Formula & Symmetry & System & expt. & Method & Remark & Result \\
\hline
B$_{5}$GaN$_{4}$P$_{2}$ & Amm2 & - & - & PBE+D3(BJ) & - & longest distance from N to its first shell of neighbours 1.591 Å \\
ordered MgS$_{0.875}$Se$_{0.125}$ & P3m1 & +1% uniaxial strain along [0001] & - & PBEsol & - & hole mass (harmonic mean over directions) 0.688 m_e; energy relative to the unstrained cell 0.475 meV/atom; uniaxial stress, positive in tension 0.677 GPa \\
CdSSeZn & P$\bar{6}$m2 & - & Cd0.5Zn0.5S0.5Se0.5 (wurtzite, P63mc): band gap 2.43 eV (film, 300 K, optical transmission) & HSE03 & - & calculated band gap 1.96 eV \\
GeSi3 & P3m1 & -1.2% biaxial strain in the (0001) plane & - & PBEsol & doubtful: the gap is so narrow that the bands may be inverted & electron effective mass 0.27 electron masses \\
Cl$_{3}$I$_{3}$Rb$_{2}$Sr$_{2}$ & Pmmm & - & - & PET-OMat-S (machine-learned potential) & - & formation energy -2.03 eV per atom \\
PbTi2SnO6 & P4/mmm & at 3 GPa & - & PBEsol & doubtful & electron effective mass 0.64 electron masses \\
Al$_{8}$EuSr & Cmmm & -4.5% biaxial strain in the (001) plane & - & PBE & doubtful & density of states within about 0.2 eV of the Fermi level 0.338 states/eV per atom; spin polarisation near the Fermi level 30.44 % \\
SrAl2ZrO6 & R32 & - & - & revTPSS & - & calculated smallest direct gap 3.737 eV \\
IrCu2Al & R3m & at 2.5 GPa & - & LDA & - & density of states within about 0.2 eV of the Fermi level 0.439 states/eV per atom \\
ordered Sb$_{2}$S$_{1.5}$Se$_{1.5}$ & P2/m & - & - & r²SCAN & doubtful: it includes the strain energy of another functional's geometry & formation energy -0.24 eV per atom \\
As$_{2}$In$_{7}$P$_{5}$ & R3m & - & - & MACE-MPA-0 (machine-learned potential) & - & elastic constant C44 22.44 GPa \\
AlO$_{4}$Ta & P$\bar{4}$m2 & at 3 GPa & AlO4Ta (alumotantite, Pbcn) at ambient pressure: density 7.47 g/cm³ & PBEsol & - & lattice constant a 3.374 Å; lattice constant c 5.069 Å; density 7.823 g/cm³; mean distance to the nearest neighbour 1.906 Å; mean distance from the Al site to its 4 nearest neighbours 1.905 Å \\